Experiment gives NbCu3Te4 (P-43m) a = 5.923 Å (powder). We ran GGA-PBEsol on sulvanite NbCu<sub>3</sub>Te<sub>4</sub> and found that its crystallographic density D<sub>x</sub> is 6.541 g/cm³, its ⟨d<sub>NN</sub>⟩ is 2.586 angstrom, its a is 5.863 angstrom and its average Te-site bond length (4 nearest neighbors) is 2.595 angstrom.
We ran GGA-PBEsol on Sc<sub>3</sub>NSe<sub>3</sub> (P-62m, No. 189) (uniaxially strained by +1.5% along [11-20]) and found that its V/N is 19.5 Å3/atom.
When BeCa<sub>2</sub>F<sub>6</sub> (Immm, No. 71) is calculated with GGA-PBEsol, the crystallographic density D<sub>x</sub> is 3.141 g/cm³, the ⟨d<sub>NN</sub>⟩ is 1.932 angstrom, the a is 4.253 angstrom, the b-axis lattice constant is 5.172 angstrom, the unit-cell edge length c is 9.765 angstrom and the average Be-site bond length (8 nearest neighbors) is 2.102 angstrom.
We ran SevenNet-l3i5 (machine-learned potential) on MgNaSb (P4/nmm, No. 129) (-1.2% isotropic strain within the (001) plane) and found that its lowest zone-center optical phonon frequency (negative if imaginary) is 66.00 cm-1.
When WMoO6 (P21/m) (-2.4% uniaxial strain along [010]) is calculated with rev-vdW-DF2, the a is 3.865 angstrom, the b-axis lattice constant is 3.649 angstrom, the unit-cell edge length c is 14.49 angstrom, the crystallographic density D<sub>x</sub> is 6.109 g/cm³, the ⟨d<sub>NN</sub>⟩ is 1.780 angstrom and the shortest bond length from W to its first coordination sphere is 1.708 angstrom.
We ran HSE06@PBE on InGa2AlO6 (Cm) (at 9 GPa) and found that its theoretical VBM–CBM gap is 3.98 eV.
We ran r²SCAN on SnSi5 (P-6m2) and found that its density of states N(E) averaged over approximately E<sub>F</sub> ± 0.4 eV is 0.083 states/eV per atom.
We ran GGA-PBE on PtNbS<sub>4</sub> (P2/m, No. 10) (remark: doubtful: it includes the strain energy of another functional's geometry) and found that its formation energy from the elements is -0.56 eV per atom.